First-principles data

formula; symmetry; theory; remark; result; experiment
Ca2Ni2H3; R-3m, no. 166; r2SCAN meta-GGA; the magnetic order is undecided; "largest atomic magnetic moment 0.07 Bohr magnetons; saturation magnetisation μ_0M_s 0.02 T; magnitude of the spin polarization at the Fermi level 2 %; energy change from FM to the most stable non-FM ordering 1 meV per magnetic atom"; -
CsAgTiSe3; Cmcm, no. 63; r²SCAN+rVV10; the magnetic order is undecided; "largest atomic magnetic moment 0.05 Bohr magnetons; saturation magnetisation μ_0M_s 0.00 T; magnitude of the spin polarization at the Fermi level 49 %; energy change from FM to the most stable non-FM ordering 1 meV per magnetic atom"; -
EuOsB4; Cmmm, no. 65; r2SCAN meta-GGA; -; "largest atomic magnetic moment 6.39 Bohr magnetons; saturation magnetisation μ_0M_s 1.16 T; magnitude of the spin polarization at the Fermi level 63 %; energy change from FM to the most stable non-FM ordering 13 meV per magnetic atom"; -
Sc3Mg; P63/mmc; GGA-PBEsol; the magnetic order is undecided; "largest atomic magnetic moment 0.14 Bohr magnetons; saturation magnetisation μ_0M_s 0.08 T; magnitude of the spin polarization at the Fermi level 13 %; energy change from FM to the most stable non-FM ordering 1 meV per magnetic atom"; -
Ba6AgInN2; Cm, no. 8; r2SCAN meta-GGA; -; "largest atomic magnetic moment 0.24 Bohr magnetons; saturation magnetisation μ_0M_s 0.02 T; magnitude of the spin polarization at the Fermi level 15 %; energy change from FM to the most stable non-FM ordering 24.8 meV per magnetic atom"; -
GdFe3B2; P6/mmm, no. 191; r2SCAN meta-GGA; -; "largest atomic magnetic moment 7.31 Bohr magnetons; saturation magnetisation μ_0M_s 0.35 T; magnitude of the spin polarization at the Fermi level 55 %; energy change from FM to the most stable non-FM ordering -104 meV per magnetic atom"; -
CaRu2; Fd-3m, no. 227; r2SCAN meta-GGA; -; "largest atomic magnetic moment 0.98 Bohr magnetons; saturation magnetisation μ_0M_s 0.41 T; magnitude of the spin polarization at the Fermi level 8 %; energy change from FM to the most stable non-FM ordering 50 meV per magnetic atom"; -
Li2AgFeF6; R3; r²SCANh; -; "largest atomic magnetic moment 4.07 Bohr magnetons; saturation magnetisation μ_0M_s 0.00 T; energy change from FM to the most stable non-FM ordering -1 meV per magnetic atom"; -
UHfC2; R-3m; r2SCAN meta-GGA; -; "largest atomic magnetic moment 0.82 Bohr magnetons; saturation magnetisation μ_0M_s 0.00 T; magnitude of the spin polarization at the Fermi level 0.0 %; energy change from FM to the most stable non-FM ordering -16.8 meV per magnetic atom"; -
Mg2Ir3Zn; P63/mmc, no. 194; r2SCAN meta-GGA; the magnetic order is undecided; "largest atomic magnetic moment 0.30 Bohr magnetons; saturation magnetisation μ_0M_s 0.00 T; magnitude of the spin polarization at the Fermi level 0.0 %; energy change from FM to the most stable non-FM ordering -2 meV per magnetic atom"; -
Ni4P5S3; R3; r2SCAN meta-GGA; -; "largest atomic magnetic moment 0.55 Bohr magnetons; saturation magnetisation μ_0M_s 0.11 T; magnitude of the spin polarization at the Fermi level 31 %; energy change from FM to the most stable non-FM ordering 7 meV per magnetic atom"; -
L12 Fe3Ge; -; r2SCAN meta-GGA; -; "largest atomic magnetic moment 2.73 Bohr magnetons; saturation magnetisation μ_0M_s 1.85 T; magnitude of the spin polarization at the Fermi level 19 %; energy change from FM to the most stable non-FM ordering 157 meV per magnetic atom"; ordered moment = 2.2 μB (for Fe, magnetization and Mossbauer spectroscopy), saturation moment per atom = 1.65 μB (cubic)
YBeI; P-3m1, no. 164; r²SCAN+rVV10; -; "largest atomic magnetic moment 0.06 Bohr magnetons; saturation magnetisation μ_0M_s 0.04 T; magnitude of the spin polarization at the Fermi level 19 %"; -
Ba2MoO4; I4/mmm; r2SCAN meta-GGA; -; "largest atomic magnetic moment 0.91 Bohr magnetons; saturation magnetisation μ_0M_s 0.00 T; magnitude of the spin polarization at the Fermi level 0.0 %; energy change from FM to the most stable non-FM ordering -58.7 meV per magnetic atom"; -
LuBr2; P63/mmc, no. 194; GGA-PBE; -; "largest atomic magnetic moment 0.32 Bohr magnetons; saturation magnetisation μ_0M_s 0.00 T; energy change from FM to the most stable non-FM ordering -1 meV per magnetic atom"; -
Sc2CN; R-3m, no. 166; r2SCAN meta-GGA; the magnetic order is undecided; "largest atomic magnetic moment 0.23 Bohr magnetons; saturation magnetisation μ_0M_s 0.08 T; magnitude of the spin polarization at the Fermi level 0.0 %; energy change from FM to the most stable non-FM ordering 2 meV per magnetic atom"; -